First-principles data

We ran HSE06 on Sc5Co4Sb in P4/mmm (remark: doubtful: it relaxed to a cell whose proportions differ from the given one's by over 8%) and found that its net magnetic moment is 0.23 μB/atom.
We ran TASK on AgC2N3 in Cmcm and found that its mean electron effective mass is 0.45 m_e.
When TaNb2Ni2Al7 in Cm (at 8 GPa) is calculated with r2SCAN, the longest distance from Ta to its first shell of neighbours is 2.826 Å and the change in volume is -4.838 %.
We ran HISS on C5H4N2O2 in P2_1/m and found that its mean electron effective mass is 2.48 m_e.
When SrVSbO6 in P-1 (P-1 configuration, 67% heteroatomic pairs) is calculated with r2SCAN0, the calculated band gap is 4.26 eV.
We ran PBEsol on NbVF6 in I4/mmm (+2% biaxial strain parallel to (110), zero out-of-plane strain) and found that its mean distance to the nearest neighbour is 2.002 Å, its shortest distance from Nb to its first shell of neighbours is 1.990 Å and its longest distance from Nb to its first shell of neighbours is 2.021 Å.
When NaAuS2 in C2/m (on the lattice of NaAuSe2) is calculated with HSE06 (remark: doubtful), the calculated smallest direct gap is 1.614 eV.
When BaTa2Sb2O11 in Cm (using the SrTa2Sb2O11 cell parameters) is calculated with MS-B86bl, the calculated smallest direct gap is 2.497 eV.
When Sc2Ge2O7 in P43212 is calculated with PBEsol, the static dielectric constant is 14.5.
When Zr3CrAl2C2 in P-3m1 (using the Zr3NbAl2C2 cell parameters) is calculated with PBEsol, the density of states within about 0.4 eV of the Fermi level is 0.579 states/eV per atom, the spin polarisation near the Fermi level is 4.20 % and the largest spin moment on one atom is 0.197 μB.
When PdSe in P63mc is calculated with vdW-DF3-opt2, the formation energy is -0.04 eV/atom.
We ran PBEsol on alpha-quartz GeO2 in P3_121 (+1.5% axial strain in the [1-100] direction) and found that its volume is 13.7 Å³/atom. As measured, unstrained GeO2 (P3221) has a volume of 13.53 Å³/atom (diffraction).
We ran PBEsol on Mo4Ir2PtAg in Pmm2 (+1.5% isotropic strain within the (001) plane) and found that its volume is 15.1 Å³/atom.
We ran HSE06 on InTa3Bi5 in P6/mmm (using the InTi3Bi5 cell parameters) (remark: doubtful) and found that its density of states within about 0.2 eV of the Fermi level is 0.423 states/eV per atom.
When Mn5Fe2Co3 in P4/mmm is calculated with PET-OMat-S (machine-learned potential), the lowest optical phonon at the zone centre (negative if imaginary) is 87.23 cm⁻¹.
When Ca3Cu3Ga6Sn2Si in C2 (at 6 GPa) is calculated with r2SCAN, the volume is 18.2 Å³/atom.
When In3GaNAs3 in R3m (at 2 GPa) is calculated with GFN1-xTB (tight binding), the volume is 23.0 Å³/atom.
When NaO2Cl in Cmcm is calculated with r2SCAN, the formation energy is -0.72 eV/atom. In the lab, NaO2Cl (C2/c) shows a formation enthalpy of -73.85 kcal/mol (298 K).
When Sc4CSeS2 in Fmmm is calculated with PET-OMAD-S (machine-learned potential), the volume is 16.6 Å³/atom.
We ran PBEsol+DMFT on wurtzite MnS (at a pressure of 4.5 GPa) (remark: not the ground state) and found that its calculated band gap is 0.94 eV.
We ran TM on Ca2ZrTiO6 in P4/mmm and found that its calculated smallest direct gap is 2.146 eV.
When C18H16S2 in P2_1/c is calculated with r2SCAN+rVV10, the volume is 9.7 Å³/atom. In experiments on it, the volume is 10.58 Å³/atom (300 K, diffraction).
We ran SCAN on ReCo2Ge in Fm-3m (using the MnCo2Ge cell parameters) and found that its net magnetic moment is 1.12 μB/atom.
We ran LDA on LiIn3P2Te2 in P-4m2 and found that its hole mass (harmonic mean over directions) is 0.222 m_e, its shear modulus (Hill average) is 16.40 GPa, its Young's modulus (Hill average) is 43.85 GPa, its elastic constant C11 is 86.45 GPa and its elastic constant C12 is 21.22 GPa.
When Sr2IrO4 in P2/m is calculated with SevenNet-0 (machine-learned potential), the shear modulus (Hill average) is 32.41 GPa, the Young's modulus (Hill average) is 84.95 GPa, the Poisson's ratio (Hill average) is 0.310, the longitudinal speed of sound in a polycrystal is 4.451 km/s, the transverse speed of sound in a polycrystal is 2.334 km/s and the elastic Debye temperature is 301.1 K.
When ZrAu2Al in Fm-3m is calculated with PBEsol, the volume is 17.8 Å³/atom.
We ran HSE06@PBE on ordered Sn0.5Ge2Si0.5N4 in Pm (shear strain of +1.8% between the [100] and [010] directions) and found that its calculated smallest direct gap is 3.352 eV.
We ran HSE06+D3(BJ) on V5Te2 in I4/mmm and found that its calculated band gap is 0.00 eV.
When BaPtN in P42/mmc is calculated with r2SCAN, the volume is 21.0 Å³/atom.
When AuAg2InSn4 in P-3m1 is calculated with PBEsol, the formation energy is -0.03 eV/atom.
When CTe2 in Cmce (at a pressure of 6 GPa) is calculated with LDA, the volume is 20.4 Å³/atom.
When ZrSiSe4 in I41/amd is calculated with LDA, the formation energy is -0.77 eV/atom.